Task: estimate the HISS result for MnCr<sub>2</sub>Se<sub>4</sub> (space group P-1) ((001) plane strained biaxially by -2%) (remark: doubtful).
Answer: maximum spin magnetic moment on a single atom 4.600 μB, energy relative to the unstrained structure 7.766 meV atom⁻¹ and average in-plane stress (tensile positive) -3.046 GPa

Q: What does MACE-MPA-0 (machine-learned potential) give for TiNb<sub>2</sub>TaC<sub>3</sub> (space group R3m) (remark: doubtful: the cell is unstable against strain in DFT)?
A: The elastic constant C<sub>44</sub> is 5.48 GPa and the VRH Poisson's ratio is 0.413.

Task: estimate the r2SCAN+rVV10 result for NbV<sub>3</sub>Ni<sub>2</sub> (space group Fmm2).
Answer: formation energy -0.1 eV per atom

Task: estimate the r2SCAN+rVV10+SOC result for BaPt<sub>2</sub>Ni (space group R-3m) (using the BaIr<sub>2</sub>Ni cell parameters).
Answer: density of states within about 0.2 eV of the Fermi energy 0.728 states/eV per atom and ⟨v<sub>F</sub>⟩ 4.278 10⁵ m/s

Q: What does HISS give for Cd<sub>3</sub>MgSSe<sub>3</sub> (space group Pm)?
A: The V/N is 27 Å^3/atom.

Q: What does r2SCAN+SOC give for LaCu<sub>2</sub>HgSi (space group I4mm)?
A: The V/N is 19 Å^3/atom.

Task: estimate the r2SCAN result for CsBeBr<sub>3</sub> (space group Cmc2<sub>1</sub>).
Answer: harmonic average of the effective mass of holes over crystal directions 1.738 m₀

Q: What does MACE-MPA-0 (machine-learned potential) give for ε-Bi<sub>2</sub>O<sub>3</sub> ((100) plane strained biaxially by -1.5%) (remark: doubtful: it relaxed to a cell whose proportions differ from the given one's by over 8%)?
A: The V/N is 21 Å^3/atom.
In the lab, unstrained Bi2O3 (Pccn) shows a volume of 17.62 Å³/atom (293 K, diffraction).

Task: estimate the PBEsol result for InHfF<sub>5</sub> (space group Imm2) (remark: doubtful: the cell may not be fully relaxed).
Answer: frequency of the lowest Γ-point optical mode (negative values denote imaginary frequencies) -25.53 cm^-1

Task: estimate the PBEsol result for HfTiIr<sub>2</sub>Au<sub>2</sub>Ga<sub>2</sub> (space group P-4m2).
Answer: incompressibility 184 GPa

Q: What does PET-OMat-S (machine-learned potential) give for Zr<sub>2</sub>RhHg (space group P4/mmm)?
A: The V/N is 20 Å^3/atom.

Q: What does HSE06 give for Hf2TiSiC4 (space group P3m1) (at 4 GPa)?
A: The calculated band gap E<sub>g</sub> is 1.6 eV.